## Mn2Fe5Cu [P4/mmm]
r²SCAN results
remark: the magnetic order is undecided
largest atomic moment: 3.59 μB
magnetisation: 0.00 T
size of the spin polarisation at Fermi level: 0.0 %
lead of parallel spins over the best other order: -7.7 meV per magnetic atom

## monoclinic double perovskite Sr2CaMoO6
HSE06 results
calculated band gap: 3.79 eV
experiment: optical gap 2.7 eV (at room temperature, from the onset of optical absorption)

## LiBe2BO4 [Pmn2_1, no. 31]
r²SCAN results
volume: 7.0 Å³/atom

## WMn8Ni [P4/m, no. 83]
r²SCAN results
magnetic moment: 0.30 μB/atom

## LaSbSe [P4/nmm, no. 129]
PBE results
formation energy: -1.53 eV/atom

## LaLu2O4I [Cmcm, no. 63]
PBE results
density: 8.23 g/cm³
energy above competing phases: 94 meV/atom
cohesive energy: 6.45 eV/atom

## CrSiO3(OH) [Pm, no. 6], double counting: following, kelvin: 600
PBEsol+DMFT at 600 K, paramagnetic results
paramagnet's gap by DMFT: 2.8 eV
paramagnet's largest lasting local moment along one axis by DMFT: 2.9 μB
largest instantaneous local moment along one axis by DMFT: 3.07 μB

## HgCd2I6 [Cc, no. 9]
PBE results
formation energy: -0.51 eV/atom

## Mg2CoH5 (magnesium cobalt hydride) [Cmcm, no. 63]
r²SCAN results
calculated least direct gap: 0.28 eV

## Rb2Mg2AsP [P-6m2, no. 187]
HSE06 results
calculated least direct gap: 1.41 eV

## PtS2 (platinum disulfide) [C2/m, no. 12]
r²SCAN+D4 results
volume: 19.0 Å³/atom
experiment: PtS2 (P-3m1): volume 18.26 Å³/atom (diffraction)

## Cs2ZnMn2Te4 [P4_2/nnm, no. 134]
HSE06 results
calculated band gap: 2.70 eV

## Hf3TiTe2 [C2/m, no. 12]
PBEsol results
formation energy: -0.52 eV/atom

## Gd2Rh3Ir [R-3m, no. 166]
r²SCAN results
density: 12.67 g/cm³
energy above competing phases: -4 meV/atom
cohesive energy: 6.01 eV/atom
states at Fermi level: 0.47 per eV per atom

## Ba2SrMoO6 [C2/m, no. 12]
r²SCAN results
volume: 15.8 Å³/atom

## La2IrO6 [P2_1/c, no. 14]
r²SCAN results
density: 7.70 g/cm³
energy above competing phases: 92 meV/atom
cohesive energy: 5.94 eV/atom
states at Fermi level: 0.33 per eV per atom